First-principles data

Compound, Space group, Method, Result, experiment
tetragonal Ag₂AlBS₄, #82, B3LYP, theoretical min. direct gap 3.59 eV; theoretical fundamental gap including spin–orbit effects 3.38 eV; mass per unit volume 4.05 g/cc; decomposition energy (negative if stable) 84 meV/atom, -
BaCd(SeO3)2, Pnma, HSE, theoretical min. direct gap 4.66 eV; theoretical fundamental gap including spin–orbit effects 4.63 eV, -
orthorhombic Li₂HgSiO₄, #31, HSE, theoretical min. direct gap 3.63 eV; theoretical fundamental gap including spin–orbit effects 2.99 eV, -
orthorhombic Ag₂GeTeS₂, #44, HSE, theoretical min. direct gap 0.98 eV; theoretical fundamental gap including spin–orbit effects 0.96 eV, -
cubic Ag₄(SO₄)Te, #198, HSE, theoretical min. direct gap 1.89 eV; theoretical fundamental gap including spin–orbit effects 1.73 eV, -
monoclinic SrZnB₂O₅, #5, HSE, theoretical min. direct gap 6.06 eV, -
monoclinic YCuW₂O₈, #13, HSEsol, theoretical min. direct gap 2.51 eV; theoretical fundamental gap including spin–orbit effects 2.28 eV; mass per unit volume 7.48 g/cc; decomposition energy (negative if stable) 17 meV/atom, -
La3Ga5SnO14, P321, HSE, theoretical min. direct gap 5.30 eV; theoretical fundamental gap including spin–orbit effects 5.18 eV; mass per unit volume 6.00 g/cc; decomposition energy (negative if stable) -8 meV/atom, band gap = 4.6 eV (UV-vis absorption edge)
tetragonal Pb₃TiO₅, #99, HSE, theoretical min. direct gap 2.51 eV; theoretical fundamental gap including spin–orbit effects 2.06 eV; mass per unit volume 7.83 g/cc; decomposition energy (negative if stable) 99 meV/atom, -
orthorhombic Te₂SeO₇, #31, HSE, theoretical min. direct gap 4.69 eV, -
triclinic In₂O(PO₄), #2, HSE, theoretical min. direct gap 3.71 eV; theoretical fundamental gap including spin–orbit effects 3.44 eV, -
trigonal BaCu₂GeS₄, #152, HSE, theoretical min. direct gap 2.49 eV; theoretical fundamental gap including spin–orbit effects 2.46 eV; mass per unit volume 4.40 g/cc; decomposition energy (negative if stable) -27 meV/atom, "band gap = 2.47 eV (powder); BaCu2GeS4 (trigonal): density = 4.43 g/cm³ (from lattice parameters, X-ray)"